First-principles data

Experimentally, WSSe (P3m1) has an optical gap of 1.84 eV (film, 1 layer, photoluminescence band centre). WSSe (space group P-6m2) (+2.4% shear strain between [1-100] and [0001]) was studied in HSE06+D3, where its theoretical band gap equals 1.30 eV.
Within DFT-r2SCAN, AuNi5 (space group Cmmm, no. 65) is found to have a theoretical band gap of 0.00 eV.
CdSiF6 (space group R-3, no. 148) ((10-10) in-plane biaxial strain of +2%) was studied in DFT-HSE06, where its theoretical band gap equals 7.40 eV.
Within DFT-r2SCAN, FeIr2Rh2 (space group Cm, no. 8) (remark: not the ground state) is found to have a theoretical band gap of 0.00 eV.
Within DFT-HSE06, BaYAu2 (space group P4/mmm) is found to have a theoretical band gap of 0.00 eV.
Be3HgS3Se (space group P3m1, no. 156) was studied in B3LYP, where its theoretical band gap equals 2.37 eV.
Ti5Ru4Al (space group P4/mmm, no. 123) was studied in DFT-HSE06, where its theoretical band gap equals 0.00 eV.
Ba4BiTeSBr (space group I-4m2) was studied in rVV10, where its theoretical band gap equals 0.42 eV.
MgHg2Be2ZnS6 (space group Cm) was studied in evGW@r2SCAN, where its theoretical band gap equals 2.99 eV.
Within HISS, tetragonal silver cadmium iodide (space group I-42m, no. 121) ((100) in-plane biaxial strain of +2.4%) is found to have a theoretical band gap of 3.34 eV.
Experimentally, BP (F-43m) has a band gap of 2.1 eV (indirect). wurtzite boron phosphide was studied in M06-HF, where its theoretical band gap equals 5.37 eV.
MgZnZrTiN4 (space group P2/m, no. 10) was studied in DFT-PBEsol, where its theoretical band gap equals 0.73 eV.
Rb4KAgTe2H2 (space group I4/mmm, no. 139) was studied in DFT-HSE06, where its theoretical band gap equals 1.53 eV.
ZnSiO3 (space group Ibam) was studied in DFT (LDA), where its theoretical band gap equals 3.52 eV.
Lu6N3S2O (space group C2/m, no. 12) was studied in DFT-HSE06, where its theoretical band gap equals 0.00 eV.
Within revM11, BaSiTe3 (space group C2/m, no. 12) is found to have a theoretical band gap of 6.10 eV.
PdAuNiSn2 (space group P3m1, no. 156) was studied in SCAN, where its theoretical band gap equals 0.00 eV.
SnSi2Ge3 (space group I-4m2, no. 119) was studied in DFT-HSE06, where its theoretical band gap equals 0.79 eV.
Within DFT-HSE06, PBiO5 (space group C2/c, no. 15) is found to have a theoretical band gap of 2.50 eV.
M'-type lutetium tantalate was studied in DFT-HSE06, where its theoretical band gap equals 5.78 eV.
TaZr3C4 (space group Pm-3m, no. 221) was studied in WC, where its theoretical band gap equals 0.00 eV.
Measurements on unstrained Ni3Al (Cu3Au type, Pm-3m) find a band gap of 0 eV (a metal, no gap). Within PBEsol+DMFT, gamma′-trinickel aluminide (ε_biax = +1.6% in the (001) plane, all other strains zero) is found to have a theoretical band gap of 0.00 eV.
ordered Mg0.2Cd0.8Te (space group R3m, no. 160) (uniaxial strain ε = +1.5% along [1-100]) was studied in DFT-HSE06, where its theoretical band gap equals 1.66 eV.
Within DSH, ScZn3AlO6 (space group R3m) is found to have a theoretical band gap of 5.39 eV.